DFT results

As4 Ga1 In3 (space group Cm), (010) surface, 8.5 Å slab by DFT-PBEsol → IP 4.9 eV
Se5 Ta2 (space group Pmmn), 2D sheet, thickness of 2 layers by PBE+D3(BJ) → IP 6.1 eV
antifluorite Li2S, (111) surface, 13.1 Å slab by DFT-PBEsol → IP 4.6 eV
Si2CGe (space group Pmc21), (110) surface, 12.0 Å film by DFT-PBE → IP 4.9 eV
Si3Ge2Sn (space group P3m1), (11-20) surface, 4.1 Å film, hydrogen-capped by DFT-PBE → IP 5.0 eV
O1 Zn1, (10-10) surface, 11.4 Å slab by DFT (LDA) → IP 6.2 eV [lab value: ionisation energy 7.82 eV ((10-10) face)]
Al2 In1 P3 (space group P3m1), (11-20) surface, 8.0 Å slab by DFT-PBE → IP 5.6 eV
C2 K2 Pd1 (space group P-3m1), (11-20) surface, 7.8 Å slab by DFT (LDA) → IP 3.2 eV